Simulation summary

PBEsol gives the (11-20) surface of RbHgTlCl6 (space group P312) (13.6 Å film) an electron affinity (EA) of 5.1 eV.

r2SCAN predicts that Ca5Al4 (space group C2/m) has a density of states N(E) averaged over approximately E_F ± 0.4 eV of 0.671 states/eV per atom.

PBEsol+SOC gives tetragonal UAsTe (space group P4/nmm) a net magnetic moment μ of 0.6 Bohr magnetons per atom. Measurements on UAsTe (I4/mmm) find a saturation moment per atom of 0.43 μB (magnetization).

PBEsol gives trigonal MoZr2HfN4 (space group P3m1) a density of states N(E) averaged over approximately E_F ± 0.4 eV of 0.512 states/eV per atom.